When CrO(OH) (Pmn21) is measured, the volume is 7.82 Å³/atom (diffraction). According to r²SCAN+rVV10, chromium(III) oxyhydroxide in P4_1 has a mean atomic volume of 9 Å³/atom.

According to DFT (r2SCAN), Ho3AlS6 in R3 has a density of 5.22 g/cm^3.

Measurements on LaB3O6 (C2/c) find a density of 4.219 g/cm³ (single crystal, calculated from X-ray cell). At the DFT (r2SCAN) level, lanthanum metaborate in P2_1 shows a density of 5.00 g/cm^3, a formation energy ΔEcp relative to the most competing phases of 5 meV/atom and an E_coh per atom of 6.93 eV atom⁻¹.

According to r²SCAN+U, Gd3FeO6 in Cmc21 has a formation energy per atom of -3.3 eV atom⁻¹.

At the LAK level, LaThPS3 in P2_1/m shows a calculated LAK direct–fundamental gap difference of 0.03 eV.

At the r²SCAN+U+rVV10 level, MnH3P2O8 in P-1 (remark: the magnetic order is undecided) shows a magnetization M of 0.3 Bohr magnetons per atom.

At the r²SCAN+rVV10 level, potassium silver palladium fluoride (K2AgPdF5) in P4/mmm shows a formation energy per atom of -2.1 eV atom⁻¹.

Experimentally, BeCl2 (Ibam) has a volume of 22.58 Å³/atom (diffraction). According to r²SCAN0, α-beryllium dichloride in Ibam has a mean atomic volume of 24 Å³/atom.